{"compound": "B20 CoGe", "method": "r²SCAN", "atomic volume [Å³ per atom]": 12}
{"compound": "HfTiCN", "space_group": "R3m, #160", "method": "GGA-PBEsol", "atomic volume [Å³ per atom]": 11}
{"compound": "GaInS3", "space_group": "R32, #155", "method": "SevenNet-l3i5+D3(BJ) (machine-learned potential)", "atomic volume [Å³ per atom]": 20}
{"compound": "Ta2InScO8", "space_group": "Cm, #8", "method": "GGA-PBEsol", "atomic volume [Å³ per atom]": 13}
{"compound": "Al3InN4", "space_group": "P3m1, #156", "method": "PET-OMat-S (machine-learned potential)", "atomic volume [Å³ per atom]": 12}
{"compound": "Sn2CuAu", "space_group": "P-3m1, #164", "method": "PET-MAD-S 1.6 (machine-learned potential)", "atomic volume [Å³ per atom]": 21}
{"compound": "Al3CuTi", "space_group": "P3m1, #156", "method": "EAM (force field)", "atomic volume [Å³ per atom]": 18}
{"compound": "La3Te2S", "space_group": "I4/mmm", "method": "r²SCAN", "atomic volume [Å³ per atom]": 31}
{"compound": "Zn3AlGa4", "space_group": "Imm2, #44", "method": "PET-MAD-S 1.6 (machine-learned potential)", "atomic volume [Å³ per atom]": 18}
{"compound": "HfZrNb4C2N4", "space_group": "C2/m", "method": "MACE-MPA-0 (machine-learned potential)", "atomic volume [Å³ per atom]": 11}
{"compound": "2H-GaSb", "method": "DFT-LDA", "atomic volume [Å³ per atom]": 28}
{"compound": "ZrHfCN", "space_group": "R3m, #160", "method": "SevenNet-l3i5 (machine-learned potential)", "atomic volume [Å³ per atom]": 12}
{"compound": "RbCsClBr", "space_group": "P4/mmm, #123", "method": "DFT-LDA", "atomic volume [Å³ per atom]": 38}
{"compound": "ilmenite NbLiO3", "lab value": "volume 11.26 Å³/atom (diffraction)", "method": "GGA-PBEsol", "atomic volume [Å³ per atom]": 11}
{"compound": "AlScN2", "space_group": "P4/mmm, #123", "method": "GGA-PBE", "atomic volume [Å³ per atom]": 10}
{"compound": "CuMgClBr3", "space_group": "Cm, #8", "method": "PBE+D3(BJ)", "atomic volume [Å³ per atom]": 24}
{"compound": "η-Sn4Au", "space_group": "Ccce, #68", "lab value": "Sn4Au (Aea2): volume 24.84 Å³/atom (diffraction)", "method": "MACE-MPA-0 (machine-learned potential)", "atomic volume [Å³ per atom]": 26}
{"compound": "Ge2Si3", "space_group": "Cm", "method": "GGA-PBEsol", "atomic volume [Å³ per atom]": 21}
{"compound": "GaIn3As4", "space_group": "P3m1, #156", "method": "PET-OMAD-S+D3(BJ) (machine-learned potential)", "atomic volume [Å³ per atom]": 26}
{"compound": "Mg4AsCl5", "space_group": "P-62m", "method": "GGA-PBEsol", "atomic volume [Å³ per atom]": 25}
{"compound": "NiPtSi", "space_group": "P3m1, #156", "method": "GGA-PBE", "atomic volume [Å³ per atom]": 14}
{"compound": "AgLiCl2", "space_group": "P4/mmm, #123", "method": "PET-OMAD-S (machine-learned potential)", "atomic volume [Å³ per atom]": 19}
{"compound": "NaKSe", "space_group": "F-43m, #216", "lab value": "NaKSe (Pnma): volume 28.00 Å³/atom (diffraction)", "method": "GGA-PBE", "atomic volume [Å³ per atom]": 33}
{"compound": "zinc-blende GaAs", "space_group": "F-43m", "lab value": "volume 22.59 Å³/atom (diffraction)", "method": "GGA-PBEsol", "atomic volume [Å³ per atom]": 23}
{"compound": "zincblende GaP", "lab value": "volume 20.24 Å³/atom (diffraction)", "method": "PET-MAD-S 1.6+D3(BJ) (machine-learned potential)", "atomic volume [Å³ per atom]": 20}
{"compound": "Ni8Al4BiSb3", "space_group": "Cm", "method": "PET-OMat-S (machine-learned potential)", "atomic volume [Å³ per atom]": 15}
{"compound": "NiVP", "space_group": "F-43m, #216", "method": "GGA-PBEsol", "atomic volume [Å³ per atom]": 13}
{"compound": "Ge2Sb2Te5", "space_group": "Cm, #8", "method": "PET-OMat-S (machine-learned potential)", "atomic volume [Å³ per atom]": 32}
{"compound": "GaAl2B3N3P3", "space_group": "P31m, #157", "method": "PET-OMat-S+D3(BJ) (machine-learned potential)", "atomic volume [Å³ per atom]": 11}
{"compound": "Pb2CGe", "space_group": "R3m, #160", "method": "GGA-PBEsol", "atomic volume [Å³ per atom]": 21}
{"compound": "TiGeO4", "space_group": "P-42_1m, #113", "method": "SevenNet-l3i5 (machine-learned potential)", "atomic volume [Å³ per atom]": 10}
{"compound": "CdZnTeSe", "space_group": "Pmm2, #25", "method": "PBE+U+D3(BJ)", "atomic volume [Å³ per atom]": 28}